gamma-MoNi3, under +0.75% shear between [010] and [001] by RPBE -> DOS near EF (about ±0.2 eV) 0.865 states/eV per atom, ΔE vs. the undeformed cell 0.204 meV per atom, shear stress 0.737 GPa
NaScZr2O6 in Amm2 by r²SCAN -> calculated Eg 3.70 eV
Fe3MnPtNi in P3m1 by LDA -> mean atomic volume 11.4 Å³/atom
Zn2SeTe in P3m1 by LDA -> directionally averaged hole effective mass (harmonic mean) 0.200 m_e, polycrystalline shear modulus in the Voigt-Reuss-Hill approximation 27.53 GPa, Young's modulus (Voigt–Reuss–Hill average) 71.84 GPa, C11 100.1 GPa, C12 45.46 GPa
HgPbS2 in P-6m2 by GGA-PBE (remark: doubtful: it includes the strain energy of another functional's geometry) -> E_f -0.16 eV per atom
rock-salt hafnium(IV) carbide in Fm-3m by MACE-MPA-0 (machine-learned potential) -> polycrystalline shear modulus in the Voigt-Reuss-Hill approximation 205.0 GPa, Young's modulus (Voigt–Reuss–Hill average) 496.9 GPa, C11 570.0 GPa, C12 146.4 GPa, C44 200.6 GPa, Poisson's ratio νH in the Hill approximation 0.212 [measured: shear modulus = 193 GPa (300 K), Young's modulus = 421 GPa (298 K), C11 = 500 GPa (B1 NaCl, 298 K), C12 = 114 GPa (B1 NaCl, 298 K), C44 = 180 GPa (B1 NaCl, 298 K), Poisson's ratio = 0.18 (298 K)]
Cs2AgInCl6 double perovskite in Fm-3m, at 0.5 GPa by revPBE -> mean atomic volume 31.4 Å³/atom [measured: Cs2AgInCl6 (Fm-3m) at ambient pressure: volume = 28.68 Å³/atom (213 K, diffraction)]
Cr3SbF12 in Im-3m by r²SCAN -> largest local magnetic moment (spin contribution) 2.880 Bohr magnetons
Zr4S5Te3 in Pm by optB88-vdW (remark: doubtful: it includes the strain energy of another functional's geometry) -> E_f -1.48 eV per atom
Sc2LuAlO6 in P-6m2, under 1.5 GPa by r2SCAN0 -> calculated lowest direct bandgap 6.378 eV
zinc germanium dinitride (ZnGeN2) in P3m1, lattice fixed to that of ZnSiN2 by LDA (remark: without LO-TO splitting) -> highest optical phonon frequency at Γ 866 cm-1 [measured: unstrained ZnGeN2 (Pna21): highest zone-centre phonon = 785.9 cm⁻¹ (single crystal, polarized micro-Raman)]
RhPtAl2 in P4/mmm by GGA-PBEsol -> E_f -1.01 eV per atom
3C-carborundum, +1% biaxial strain in (111), no Poisson relaxation by r²SCAN -> calculated Eg 1.67 eV [measured: unstrained SiC (3C, zincblende, F-43m): band gap = 2.4 eV (298 K)]
Ba4Y2Mn7O15 in Cmmm by PBE+U -> E_f -2.60 eV per atom
WVN2 in P4/mmm, lattice fixed to that of NbVN2 by GGA-PBE -> magnetic moment per atom 0.21 μB per atom
FeNi7 in Cmmm, +1.2% [001] uniaxial strain by PET-OMat-S (machine-learned potential) -> mean atomic volume 10.9 Å³/atom
Pb2BiTaO6 in R-3 by GGA-PBE -> E_f -1.76 eV per atom
α-MnTe in P63/mmc, no spin by r²SCAN -> DOS near EF (about ±0.4 eV) 0.919 states/eV per atom
CsCdF2I in Pmmm by PET-MAD-S 1.6 (machine-learned potential) -> E_f -2.17 eV per atom
elemental antimony (Sb) in Pm-3m, under 1 GPa by r²SCAN (remark: doubtful) -> DOS near EF (about ±0.2 eV) 0.446 states/eV per atom
Ga2PAs in P-4m2, (100) biaxial strain, ε = +0.5% by GGA-PBEsol (remark: doubtful) -> static dielectric constant κ 14.2
SnSi3C2Ge2 in P3m1 by revPBE+D3(BJ) -> DOS near EF (about ±0.2 eV) 0.133 states/eV per atom, polycrystalline shear modulus in the Voigt-Reuss-Hill approximation 58.85 GPa, Young's modulus (Voigt–Reuss–Hill average) 145.9 GPa, C11 157.8 GPa, C12 66.01 GPa, C13 31.84 GPa
GaAl4PAs4 in R3m, (0001) biaxial strain, ε = +1% by r²SCAN -> frequency of the lowest Γ-point optical mode (negative values denote imaginary frequencies) 53.44 cm-1, ε∞ (isotropic average) 8.646, mean long-wavelength refractive index 2.940
Pb2SSe in Pmm2 by revPBE (remark: doubtful: it includes the strain energy of another functional's geometry) -> E_f -0.51 eV per atom